First-principles data

[r²SCAN+D3(BJ)] Se4Te3 (C2/m), at 3 GPa: unit cell dimension a = 12.24 angstrom, unit-cell parameter b = 3.840 angstrom, c-axis lattice parameter = 8.727 angstrom, mass density = 6.072 g/cm³, mean NN distance = 2.694 angstrom, shortest Se–X distance (X in the first shell) = 2.526 angstrom
[DFT (r2SCAN)] Cs3F4Tl (R3m): harmonic average of the effective mass of holes over crystal directions = 1.297 mₑ
[DFT (r2SCAN)] Hf3Zr3GeSi2 (P-62m), +1% biaxial strain in the (11-20) plane: lattice strain Δd/d0 of the (11-20) planes = -0.743 %
[PET-OMAD-S (machine-learned potential)] BIn3N2P2 (P3m1), -1.2% equibiaxial strain in (0001): average volume per atom = 16.5 Å3/atom
[DFT (PBEsol)] CoIn2O6Si (R3): formation enthalpy = -1.73 eV atom⁻¹
[DFT (r2SCAN)] CrHfCN (I-4m2): unit cell dimension a = 4.430 angstrom, c-axis lattice parameter = 8.779 angstrom, mass density = 9.890 g/cm³, mean NN distance = 2.167 angstrom
[DFT (LDA)] CoCu2Sb8 (P-1): D(E) averaged from about 0.4 eV below to about 0.4 eV above EF = 0.433 states/eV per atom
[vdW-DF3-opt2] Cd3AsCl3 (Pm): average volume per atom = 29.6 Å3/atom [lab value: Cd3AsCl3 (Pnma): volume = 26.93 Å³/atom (diffraction)]
[OFR2] Ir2Tl5 (C2/c): D(E) averaged from about 0.4 eV below to about 0.4 eV above EF = 0.516 states/eV per atom
[optB86b-vdW] rocksalt strontium oxide, +1% equibiaxial strain in (110): harmonic average of the effective mass of holes over crystal directions = 0.840 mₑ
[DFT (PBEsol)] AuCuK2Se2 (C2/m), -0.75% equibiaxial strain in (010): me* = 0.32 mₑ
[DFT (PBEsol)] AgF6Ru (P-31c): average volume per atom = 15.0 Å3/atom
[optB88-vdW] spinel CdIn2O4 (Fd-3m), at 4 GPa: harmonic average of the effective mass of holes over crystal directions = 2.523 mₑ
[hybrid DFT (HSE06)] AgCoRh6 (P4/mmm) (remark: not the ground state): magnetic moment per atom = 0.00 μB/atom
[WC] N5Sc4Zr (I4/m), lattice parameters set to Y4ZrN5 values: D(E) averaged from about 0.2 eV below to about 0.2 eV above EF = 0.183 states/eV per atom
[MACE-MPA-0 (machine-learned potential)] CdNZnZr4 (P-1): average volume per atom = 18.6 Å3/atom